Simulation summary

V₂CrPtN (#123) by r2SCAN meta-GGA → volume per atom 12.2 Å³ per atom
HfTi₆In (#38) by r2SCAN meta-GGA → volume per atom 18.5 Å³ per atom
Sc₂Se₂S (#12) by r2SCAN meta-GGA → volume per atom 23.2 Å³ per atom
4H-germanium by r2SCAN meta-GGA → volume per atom 22.8 Å³ per atom; vs lab value: Ge (Fd-3m): volume 22.63 Å³/atom (diffraction)
K₃LiPa₂S₆ (#12) by r2SCAN+rVV10 → volume per atom 26.1 Å³ per atom
BaNpO₃ (#221) by r2SCAN meta-GGA → volume per atom 17.4 Å³ per atom
Sc₄OsHg₃ (#123) by r2SCAN meta-GGA → volume per atom 20.1 Å³ per atom
Sc₄IrTe (#62) by r2SCAN meta-GGA → volume per atom 21.8 Å³ per atom
Rb₂VO₃ (#63) by r2SCAN+U → volume per atom 17.0 Å³ per atom
NaUSn2S6 (R3) by r2SCAN+rVV10 → volume per atom 24.9 Å³ per atom
Zr3Ti3Au2 (Pmm2) by r2SCAN meta-GGA → volume per atom 18.8 Å³ per atom
Rb₂Fe₂US₄ (#12) by r2SCAN meta-GGA → volume per atom 23.6 Å³ per atom